Simulation summary

| formula | space group | system | method | remark | result | expt. |
|---|---|---|---|---|---|---|
| triclinic MoMnTa₈ | No. 2 | P = 7.5 GPa | rev-vdW-DF2 | - | DOS within ~0.2 eV of EF 0.879 states/eV per atom | - |
| monoclinic SnIrTe₄ | No. 12 | - | LDA | - | volume per atom 26.8 Å³/atom | - |
| orthorhombic Cd₃Be₂STe₄ | No. 44 | P = 2 GPa | r2SCAN | without LO-TO splitting | ω_max(Γ) 541 cm^-1 | - |
| tetragonal Cu₂MgGeTe₄ | No. 121 | P = 4 GPa | HSE06 | - | calculated band gap 1.03 eV | - |
| orthorhombic GaO | No. 71 | P = 4 GPa | r2SCAN | without LO-TO splitting | ω_max(Γ) 611 cm^-1 | - |
| half-Heusler IrNbGe | - | - | PBEsol | - | shear modulus (VRH average) 80.22 GPa; Young's modulus (Voigt–Reuss–Hill average) 213.3 GPa; stiffness matrix element C11 288.3 GPa; stiffness matrix element C12 168.4 GPa; stiffness matrix element C44 97.50 GPa | - |
| FrBe2BO3F2 | R32 | +1% biaxial strain in the (0001) plane | PBEsol | without LO-TO splitting | ω_max(Γ) 1258 cm^-1 | - |
| tetragonal Zn₄W₂Ti₃Sc₃ | No. 139 | - | optB88-vdW | - | calculated band gap 0.00 eV | - |
| monoclinic ordered Cd₀.₅Hg₀.₅Se₀.₅Te₀.₅ | No. 6 | uniaxially strained by -1.6% along [001] | PBEsol | - | volume per atom 31.2 Å³/atom | - |
| TiNb4AlC2 | P-6m2 | - | r2SCAN | - | lattice parameter a 3.094 Å; length of lattice vector c 14.34 Å; crystal density 6.570 g/cm3; average nearest-neighbour interatomic distance 2.372 Å | - |
| monoclinic ordered Al₀.₂₅Ga₀.₇₅S | No. 5 | - | r2SCAN | - | electron band mass 0.34 m₀ | - |
| rhombohedral InZnPtBa | No. 160 | uniaxially strained by -0.75% along [0001] | LDA | - | DOS within ~0.2 eV of EF 0.504 states/eV per atom; average Fermi velocity 4.801 10⁵ m/s; ΔE vs. the undeformed cell 0.353 meV/atom; uniaxial stress σ (positive in tension) -0.399 GPa | - |
| trigonal InLiS₂ | No. 156 | - | PBEsol | - | hole effective mass (harmonic mean over directions) 0.647 m₀; shear modulus (VRH average) 14.90 GPa; Young's modulus (Voigt–Reuss–Hill average) 40.77 GPa; stiffness matrix element C11 99.01 GPa; stiffness matrix element C12 42.07 GPa | - |
| tetragonal ordered Mg₀.₇₅Zn₀.₂₅O | No. 129 | under biaxial strain of -2.25% in the (001) plane | r2SCAN | - | lattice parameter a 2.916 Å; length of lattice vector c 17.16 Å; crystal density 4.602 g/cm3; average nearest-neighbour interatomic distance 2.062 Å; minimum first-shell distance around O 2.062 Å; d_max from O to its first coordination shell 2.182 Å | - |
| monoclinic Nb₄Zr | No. 12 | fixed TiNb₄ cell | r2SCAN | - | lowest Γ-point phonon frequency excluding acoustic modes (imaginary reported as negative) 67.12 cm^-1 | - |
| Ag6AsPS8 | Pm | -2.4% uniaxial strain along [100], other dimensions held | HSE06 | - | lowest Γ-point phonon frequency excluding acoustic modes (imaginary reported as negative) 25.97 cm^-1 | - |
| trigonal Al₃Ga₂InAs₆ | No. 156 | under biaxial strain of +3% in the (0001) plane | HSE06 | - | calculated lowest direct band-gap energy E_dir 1.012 eV; ΔE vs. the undeformed cell 20.44 meV/atom; ⟨σ∥⟩ (tension positive) 4.361 GPa | - |
| tetragonal ScY₂Al | No. 123 | - | PET-MAD-S 1.6 (machine-learned potential) | doubtful: it relaxed to a cell whose proportions differ from the given one's by over 8% | stiffness matrix element C44 52.61 GPa; Hill-averaged Poisson ratio 0.214; longitudinal acoustic velocity (polycrystalline average) 5.034 km s⁻¹; transverse sound velocity vt of the polycrystalline aggregate 3.035 km s⁻¹; Debye temperature (elastic) 334.8 K | - |
| tetragonal Ga₂TiMg | No. 123 | - | PBEsol | - | Debye temperature (elastic) 454.4 K | - |
| Ge5S2Se2Te | R3m | - | HSE06 | - | calculated lowest direct band-gap energy E_dir 0.513 eV | - |
| trigonal Zr₂Hf₂O | No. 164 | - | r²SCAN+D3(BJ) | - | formation energy from the elements -1.07 eV/atom | - |
| Zr2ZnAl | I4/mmm | - | HSE06 | - | calculated band gap 0.00 eV | - |
| Au2Br3Cl | Pm | at 8 GPa | r²SCAN+rVV10 | - | volume per atom 21.2 Å³/atom | - |
| tetragonal SnGdN | No. 129 | - | r2SCAN | - | volume per atom 22.5 Å³/atom | - |
| orthorhombic Te₃SeO₈ | No. 40 | - | r²SCAN+D3(BJ) | - | formation energy from the elements -0.97 eV/atom | - |
| trigonal AlIn₂P₂Sb | No. 156 | - | PET-MAD-S 1.6 (machine-learned potential) | - | directionally averaged lattice thermal conductivity κL at 300 K 28.96 W m-1 K-1; lattice contribution to the thermal conductivity normal to the c axis at 300 K 32.45 W m-1 K-1; c-axis component of the lattice thermal conductivity tensor at 300 K 21.98 W m-1 K-1; direction-averaged lattice contribution to the thermal conductivity at 300 K with every element isotopically pure 29.23 W m-1 K-1 | - |
| EuAgBi | P63mc | - | mBEEF | - | DOS within ~0.2 eV of EF 0.153 states/eV per atom; spin polarization near EF 93.78 %; maximum spin magnetic moment on a single atom 6.751 Bohr magnetons | - |
| tetragonal Ni₂HfSi₂ | No. 139 | uniaxially strained by -1% along [001] | revTPSS | - | DOS within ~0.2 eV of EF 0.503 states/eV per atom; ΔE vs. the undeformed cell 0.723 meV/atom; uniaxial stress σ (positive in tension) -1.675 GPa | - |
| tetragonal ordered Zn₀.₅Cd₀.₅O | No. 122 | P = 12 GPa | r2SCAN | - | calculated band gap 0.47 eV | - |
| laitakarite (Bi₄Se₃) | No. 166 | uniaxially strained by -3% along [11̄00] | rVV10 | - | volume per atom 31.7 Å³/atom | unstrained Bi4Se3 (R-3m): volume 30.08 Å³/atom (diffraction) |
| W2Ru3Ag3 | Amm2 | - | r2SCAN | - | EPC constant λ 0.471; average distance an electron travels between collisions at 300 K 3.188 nm | - |
| tetragonal Pt₂W | No. 139 | fixed TaPt₂ cell | r2SCAN | - | lowest Γ-point phonon frequency excluding acoustic modes (imaginary reported as negative) 38.52 cm^-1 | - |